DFT (PBEsol) run on Mo1 Nb2 Ni1 (P4/mmm, tetragonal) finished: cell volume per atom = 15.2 A^3/atom
Stillinger-Weber (force field) run on Zn2CdTe3 (Cmc21) finished: bulk modulus = 49 GPa
DFT (PBEsol) run on Hg2 Mg1 Te4 Zn1 (P3m1, trigonal), [112̄0]–[0001] shear strain: +3.38% finished: total energy per atom referenced to zero strain = 1.317 meV/atom, shear stress component = 0.383 GPa
r2SCAN meta-GGA run on Co1 Pt1 Si4 (P4/mmm, tetragonal), under an applied pressure of 6 GPa finished: relative volume change = -3.069 %
HSE06 hybrid DFT run on Hf2 O1 Ti2 (P4/mmm, tetragonal), -1% uniaxial strain parallel to [110] finished: lowest zone-center optical phonon frequency (negative if imaginary) = 128.9 cm-1
HISS run on vacancy-ordered double perovskite Cs₂HfI₆ finished: lowest zone-center optical phonon frequency (negative if imaginary) = 11.93 cm-1
DFT (PBEsol) run on Co3 Cr2 Mo1 Ta6 (Immm, orthorhombic) finished: electronic density of states near the Fermi level (within about 0.4 eV) = 0.741 states/eV per atom, spin polarization near the Fermi level = 21.74 %, isotropic shear modulus μ (Hill approximation) = 93.13 GPa, Hill-averaged Young's modulus = 247.0 GPa, maximum spin magnetic moment on a single atom = 0.948 Bohr magnetons, Poisson's ratio (Voigt–Reuss–Hill average) = 0.326
r2SCAN meta-GGA run on Cd1 Mg1 S2 (P4̄m2, tetragonal) finished: cell volume per atom = 24.0 A^3/atom
DFT (PBEsol) run on Au6 Cu1 Li1 Sc4 (I4mm, tetragonal) finished: elastic tensor component C33 = 218.7 GPa, elastic tensor component C44 = 47.55 GPa, Poisson's ratio (Voigt–Reuss–Hill average) = 0.325, longitudinal wave speed c_L in a polycrystal = 3.953 km s⁻¹, isotropic aggregate V_S = 2.011 km s⁻¹, Debye temperature from elastic wave velocities = 259.4 K
DFT (PBEsol) run on Hf1 Nb2 P6 Sc3 (C2/m, monoclinic) finished: ΔE_f = -1.27 eV per atom
HSE06+D3 run on H6O2ICl (R3m) finished: density = 2.302 g/cm^3, average nearest-neighbor distance = 1.232 Å, cell length a = 4.957 Å, average distance from I to its 3 nearest neighbors = 2.265 Å, average distance from Cl to its 3 nearest neighbors = 1.964 Å
r2SCAN meta-GGA run on theta-Al₂O₃ (remark: without LO-TO splitting) finished: highest optical phonon frequency at Γ = 848 cm-1 [experimental value: Al2O3 (corundum, R-3c): highest zone-centre phonon 751 cm⁻¹ (ceramic, Raman backscattering)]